Crystal; Space group; Case; expt.; Functional; Remark; Ionization energy [eV]
tetragonal LiGaS₂ (lithium gallium disulfide); I4̄2d, #122; (110) slab, thickness t = 10.0 Å; -; DFT (PBE); -; 6.32
orthorhombic ordered Ge₀.₂₅Si₀.₇₅ (100); Pmn2₁, #31; 3.9 Å film with H-terminated surfaces; -; DFT-LDA; -; 4.97
monoclinic ordered InSe₀.₅S₀.₅; Cm, #8; 2D form, 1L; -; PBE+D3; doubtful; 5.92
monoclinic ordered W₀.₅Mo₀.₅S₂; Pm, #6; 2D form, 2 layers thick; -; revTPSS; doubtful; 5.39
Bi₂InSbTe₆; -; 2D form; -; DFT (PBE); doubtful; 5.14
monoclinic ordered Ga₀.₆Al₀.₄P₀.₈As₀.₂ (010); Cm, #8; thickness t = 3.9 Å; -; WC; -; 5.69
trigonal ordered Mg₀.₅Zn₀.₅O (112̄0); P3m1, #156; thickness t = 4.9 Å; -; DFT (PBEsol); -; 5.74
monoclinic ordered W₀.₅Mo₀.₅Te₂; Cm, #8; 2D form, 1L; -; DFT (r2SCAN); -; 4.87
trigonal InAl₂N₂As (112̄0); P3m1, #156; thickness t = 5.2 Å; -; DFT-LDA; -; 4.93
orthorhombic Sb₂Se₃ (diantimony triselenide); Pnma, #62; 2D form, 2 layers thick; Sb2Se3 (orthorhombic, Pbnm setting, Pnma): ionisation energy = 5.13 eV ((100) face, XPS valence band edge and secondary electron cut-off); PBE+D3; -; 4.94
monoclinic BiS₂ (bismuth disulfide); C2/m, #12; (001) slab, thickness t = 4.4 Å; -; PBE0@PBE; -; 6.37
monoclinic ordered Ge₀.₅SiSn₀.₅C (010); Cm, #8; thickness t = 7.0 Å; -; DFT (PBEsol); -; 4.71
hexagonal PbBr₂ (plumbous bromide); P6₃mc, #186; 2D form, 1L; -; HSE06@PBE; -; 7.61
rhombohedral ordered Cd₀.₅Zn₀.₅Se₀.₅Te₀.₅ (112̄0); R3m, #160; thickness t = 4.3 Å; -; DFT (PBEsol); -; 5.56
CsI; -; (001) film, about 12 Å thick; -; DFT (r2SCAN); -; 5.67
B1 magnesium selenide (001); -; thickness t = 13.6 Å; -; HSE06@PBE; -; 5.85